First-principles data

MgAl₄V₃O₄(BO₃)₄ (No. 6) | r²SCAN+U | atomic volume 9.2 Å³/atom
Sc₄As₂S₃ (No. 12) | r²SCAN+rVV10 | atomic volume 20.8 Å³/atom
Ba₃Sc₂P₄ (No. 52) | r²SCAN | atomic volume 31.8 Å³/atom
HfMoO₄ (No. 2) | r²SCAN+U | atomic volume 10.7 Å³/atom
Hg₂ZnO₃ (No. 7) | r²SCAN+rVV10 | atomic volume 14.5 Å³/atom
ilmenite-type NiMnO3 (R-3) | r²SCAN | atomic volume 9.3 Å³/atom
Pd₂SnS₁₂ (No. 2) | r²SCAN+rVV10 | atomic volume 23.1 Å³/atom
rock-salt ZnO (Fm-3m) | r²SCAN | atomic volume 9.7 Å³/atom; vs experiment: ZnO (P63mc): volume 11.90 Å³/atom (298 K, diffraction)
MoTcBr₇ (No. 12) | r²SCAN+rVV10 | atomic volume 28.5 Å³/atom
antiperovskite Fe₃RhN (No. 221) | r²SCAN | atomic volume 11.3 Å³/atom
MgGeBi₂ (No. 2) | r²SCAN+rVV10 | atomic volume 29.5 Å³/atom
Ni₂Be₁₇ (No. 166) | r²SCAN | atomic volume 8.2 Å³/atom
BiPo₂O₅F (No. 156) | r²SCAN | atomic volume 14.2 Å³/atom
Sr₃PtTe₄ (No. 12) | r²SCAN | atomic volume 34.5 Å³/atom
NbAs (No. 109) | r²SCAN | atomic volume 17.6 Å³/atom; vs experiment: volume 17.39 Å³/atom (diffraction)
Pd₅C₃Bi (No. 164) | r²SCAN | atomic volume 15.3 Å³/atom
PbY2ZrO6 (R3) | r²SCANh | atomic volume 14.5 Å³/atom
Sc₅Sn₃ (No. 193) | r²SCAN | atomic volume 23.4 Å³/atom; vs experiment: volume 22.85 Å³/atom (diffraction)
P₂O₅ (No. 11) | r²SCAN+rVV10 | atomic volume 11.6 Å³/atom; vs experiment: P2O5 (Pnma): volume 11.50 Å³/atom (233 K, diffraction)
Sb2F5 (P2) | r²SCAN+rVV10 | atomic volume 16.8 Å³/atom
ordered Hg₀.₅Cd₀.₅Te (No. 160) | r²SCAN+rVV10 | atomic volume 34.7 Å³/atom
Mo₄B (No. 136) | r²SCAN | atomic volume 13.6 Å³/atom
BaSnMoO₆ (No. 2) | r²SCAN | atomic volume 14.8 Å³/atom
Cu₃WO₆ (No. 148) | r²SCAN+U | atomic volume 10.5 Å³/atom; vs experiment: Cu3WO6 (Pa-3): volume 11.75 Å³/atom (diffraction)